Computed values

Calculations on Mo2S3Se (R3m) with HSE06+D3(BJ) yield a theoretical largest gap near E_F of 0.598 eV and a theoretical energy gap between occupied and unoccupied states of 0.598 eV. Measurements on Mo2S3Se (alloy, P63/mmc) find an optical gap of 1.79 eV (1 layer, photoluminescence).

Calculations on a Pb_Sr center in tetragonal BaSrMnO4 (I4mm) (site fraction 1/4) with TASK yield a theoretical largest gap near E_F of 0.607 eV and a theoretical energy gap between occupied and unoccupied states of 0.607 eV.

Calculations on rhombohedral Zn2Cr3GaSe8 (R-3m) with HSE06 hybrid DFT (remark: not the ground state) yield a theoretical largest gap near E_F of 0.969 eV, a theoretical energy gap between occupied and unoccupied states of 0.969 eV and a largest local magnetic moment (spin contribution) of 3.119 μ_B.

Calculations on GaS (R-3m) with r²SCAN0 yield a theoretical largest gap near E_F of 3.286 eV and a theoretical energy gap between occupied and unoccupied states of 3.286 eV. In the lab, GaS (3-layer polytype, R-3m) shows a band gap of 2.55 eV (film, room-temperature photoluminescence).

Calculations on trigonal CsCu3S2 (P-3m1) with AM05 yield a theoretical largest gap near E_F of 1.678 eV and a theoretical energy gap between occupied and unoccupied states of 1.678 eV.

Calculations on Ir substituting for V in B-V2O5 (C2/c) (1 in 8) with HSE06 hybrid DFT yield a theoretical largest gap near E_F of 1.513 eV, a theoretical energy gap between occupied and unoccupied states of 1.513 eV, a net magnetic moment of the simulation cell (spin only) of 2 μ_B and a largest local magnetic moment (spin contribution) of 0.835 μ_B. As measured, V2O5 (Pmmn) has a band gap of 2.17 eV (n-type, bulk oxide).

Calculations on a Pb_Ge center (site 2 of 2) in monoclinic Ag4CdGe2S7 (Cc) (site fraction 1/4) with HSE06 hybrid DFT (remark: doubtful) yield a theoretical largest gap near E_F of 1.139 eV.

With DFT-LDA, we obtain for a Va_Si^0 center (site 1 of 4) in tetragonal Ge3Si7 (I-4m2) (supercell of 50 atoms) a theoretical largest gap near E_F of 0.222 eV and a theoretical energy gap between occupied and unoccupied states of 0.000 eV. Experiment gives Si0.70Ge0.30 (alloy, amorphous) an optical gap of 1.5 eV (film, hydrogenated amorphous alloy).

With HSE06 hybrid DFT, we obtain for a Sb_Si center (site 3 of 3) in tetragonal Fe4TiSi3 (P4/mmm) (site fraction 1/12) a theoretical largest gap near E_F of 0.867 eV and a theoretical energy gap between occupied and unoccupied states of 0.000 eV.

Calculations on As substituting for P (site 3 of 3) in Al4NP3 (R3m) (1 in 12) with HSE06 hybrid DFT yield a theoretical largest gap near E_F of 1.080 eV and a theoretical energy gap between occupied and unoccupied states of 1.080 eV.

Calculations on hexagonal YH3O3 with rMGGAC yield a theoretical largest gap near E_F of 4.609 eV and a theoretical energy gap between occupied and unoccupied states of 4.609 eV.

With r²SCAN+D3(BJ), we obtain for monoclinic Rb2Zn3O4 (C2/c) a theoretical largest gap near E_F of 2.080 eV and a theoretical energy gap between occupied and unoccupied states of 2.080 eV.

With DD-r²SCANH, we obtain for a Sb_Al center (4-fold site) in sillimanite (Al2SiO5) (Pnma) (site fraction 1/8) a theoretical largest gap near E_F of 5.885 eV and a theoretical energy gap between occupied and unoccupied states of 5.885 eV. As measured, undoped Al2SiO5 (Pnma) has a band gap of 9.1 eV (single crystal, XPS valence edge plus core-level electron energy loss onset).

Calculations on a Va_Cd^0 center (site 5 of 6) in monoclinic Cd6SSe3Te2 (Pm) (supercell of 24 atoms) with HSE06 hybrid DFT yield a theoretical largest gap near E_F of 1.317 eV and a theoretical energy gap between occupied and unoccupied states of 0.000 eV.

With HSE06 hybrid DFT, we obtain for a Hf_Zr center in trigonal SrZrTeO6 (P312) (site fraction 1/6) a theoretical largest gap near E_F of 4.529 eV and a theoretical energy gap between occupied and unoccupied states of 4.529 eV.

Calculations on monoclinic GaAl5As5Sb (Pm) with DFT-LDA yield a theoretical largest gap near E_F of 0.793 eV and a theoretical energy gap between occupied and unoccupied states of 0.793 eV.